Computed values

| formula | space group | case | theory | remark | result | experiment |
|---|---|---|---|---|---|---|
| YPd5Al2 | No. 139 | - | GGA-PBEsol | - | density 9.095 g/cm³; mean distance to the nearest neighbour 2.634 Å; lattice constant a 4.085 Å; lattice constant c 14.77 Å; mean distance from the Y site to its 12 nearest neighbours 2.927 Å | a = 4.121, c = 14.822 Å (tetragonal ZrNi2Al5-type, powder, X-ray diffraction) |
| C2H10N2OTe3W | No. 14 | - | rVV10 | - | volume 14 Å³ per atom | - |
| Cu2CdSiS4 | No. 39 | - | HSE06 hybrid DFT | doubtful: it includes the strain energy of another functional's geometry | energy relative to the I-42m order 156.2 meV/atom | - |
| LaCr2AlO6 | No. 146 | - | r²SCAN+rVV10 | not the ground state; doubtful | hole mass (harmonic mean over directions) 3.671 m_e | - |
| MnCo4Al5 | No. 123 | - | PBEsol+DMFT | - | largest lasting moment of a d shell in the paramagnet 1.996 μB; largest instantaneous moment of a d shell 2.595 μB | - |
| β-cristobalite silica | No. 227 | under uniaxial strain of +4.5% in the [111] direction | r2SCAN meta-GGA | - | calculated smallest direct gap 5.731 eV | unstrained SiO2 (P42/mnm): optical gap = 8.75 eV (single crystal, 290 K, optical absorption threshold) |
| Pb3Si13 | No. 160 | 6 GPa | r²SCAN+rVV10 | - | density of states within about 0.4 eV of the Fermi level 0.137 states/eV per atom | - |
| C7H8N4Se | P21 | - | MACE-MPA-0+D3(BJ) (machine-learned potential) | - | volume 11 Å³ per atom | - |
| PdFeCl4 | No. 82 | AFM ↑↓↑↓ | WC | doubtful | energy relative to the parallel start 62.29 meV per Fe atom | - |
| Pd2Zn3 | No. 164 | - | DFT-LDA | doubtful: it includes the strain energy of another functional's geometry | formation energy -0.3 eV per atom | - |
| BaPtGe3 | No. 107 | - | GGA-PBEsol | - | density of states within about 0.2 eV of the Fermi level 0.347 states/eV per atom | - |
| VMn3Se6 | No. 148 | - | r2SCAN meta-GGA | - | density 5.473 g/cm³; mean distance to the nearest neighbour 2.553 Å; lattice constant a 6.442 Å; lattice constant c 17.46 Å; mean distance from the Mn site to its 6 nearest neighbours 2.592 Å | - |